First-principles data

- TaO2(NO3) in P-42_1m, No. 113: r²SCAN+rVV10 magnetic moment 0.00 μB per atom
- AlF3 in I4_132, No. 214: r²SCAN magnetic moment 0.00 μB per atom
- MnBi2 in P-3m1, No. 164: r²SCAN magnetisation μ_0M computed with the r²SCAN functional 0.00 T
- AgSbSe in P-3m1, No. 164: r²SCAN+rVV10 V/N 25.1 Å³/atom
- Ti4Cu8Zn3Al in Pm-3m, No. 221: r²SCAN formation energy from the elements -0.23 eV atom⁻¹
- Cr3Ga in P4/mmm: r²SCAN formation energy from the elements -0.04 eV atom⁻¹ [expt.: Cr3Ga (Pm-3n): formation enthalpy -47.1 kJ/mol (give or take 0.019, by high-temperature direct synthesis calorimetry)]
- NaTiHg in P-1, No. 2: r²SCAN formation energy from the elements -0.13 eV atom⁻¹
- Ca2TiVN4 in R-3m, No. 166, double counting: fixed, bands: pbesol, kelvin: 600: PBEsol+DMFT at 600 K with a fixed double counting magnetic-ion contribution to the states at the poorer edge of the DMFT gap (0 if there is no gap or a wide band sets it) 0.00 %
- Bi2VTe5 in Pm: r²SCAN+rVV10 formation energy from the elements -0.28 eV atom⁻¹
- AgTaSb2S6 in Pmc2_1, No. 26: r²SCAN+rVV10 V/N 23.1 Å³/atom
- Y2GeS in I4_1/amd, No. 141: r²SCAN+rVV10 shear modulus 56 GPa, Young's modulus (Y) 137 GPa
- (010) MgAl2O4 surface in Pmn2_1, No. 31: r²SCAN IP 5.56 eV
- Hf2Si in I4/mcm: a learned potential, Reuss's bound at 300 K, on a structure that the potential relaxed and DFT didn't MLFF Reuss bound on the bulk modulus at room temperature 143.3 GPa
- NaSi2N3 in Cmc2_1, No. 36: r²SCAN V/N 10.5 Å³/atom [expt.: volume 10.59 Å³/atom (293 K, diffraction)]
- Ta3V in Cmmm, No. 65: r²SCAN formation energy from the elements -0.02 eV atom⁻¹
- AgCo(SeO3)2 in P2_1/c, No. 14: r²SCAN+U V/N 12.6 Å³/atom
- PtSnS3 in R3m: rev-vdW-DF2 formation energy from the elements -0.40 eV atom⁻¹
- Lu4Cu4Mn3FeSc4O20 in Pm, No. 6: r²SCAN+U V/N 12.5 Å³/atom
- Sr4CoPd3As4 in P6_3/mmc, No. 194: GGA-PBEsol shear modulus 32 GPa, Young's modulus (Y) 84 GPa
- MoMnCo2 in P4_2/mmc, No. 131: r²SCAN V/N 12.4 Å³/atom
- Sr3VSb3 in C2/m, No. 12: HSE formation energy from the elements -0.93 eV atom⁻¹
- LaBi3O6 in I4/mmm, No. 139: r²SCAN+rVV10 magnetic moment 0.00 μB per atom
- AuGeNbO5 in R-3m, No. 166: r²SCAN mass per unit volume 7.09 g/cm³, decomposition energy (negative if stable) 309 meV per atom, atomization energy per atom 5.14 eV atom⁻¹
- MgSiO3 in P6_3/mmc, No. 194: r²SCAN high-frequency dielectric constant ε∞ (r2SCAN) 3.10 [expt.: MgSiO3 (Pbca): electronic permittivity 2.66 (along c, 60 K, polarised infrared reflectance)]
- V2Mn3Al in P-3m1, No. 164: LDA V/N 11.3 Å³/atom
- WReC2 in P6_3/mmc, No. 194: r²SCAN mass per unit volume 16.04 g/cm³, decomposition energy (negative if stable) 172 meV per atom, atomization energy per atom 7.63 eV atom⁻¹, Fermi-level density of states 0.22 per eV per atom
- Cu6Tc5O16 in C2: r²SCAN+U+rVV10 B0 49 GPa
- CmSI in P2_1/c, No. 14: r²SCAN+rVV10 theoretical band-gap energy 2.40 eV
- Mg3IrO6 in Ia-3: r²SCAN B0 148 GPa
- Be6C2O3 in R-3c, No. 167: r²SCAN magnetic moment 0.00 μB per atom
- Ta2Te5 in C2/m, No. 12: r²SCAN+rVV10 V/N 28.1 Å³/atom
- ordered Cs0.5Li0.5Au in I-42d, No. 122: r²SCAN mass per unit volume 7.07 g/cm³, decomposition energy (negative if stable) 228 meV per atom, atomization energy per atom 2.49 eV atom⁻¹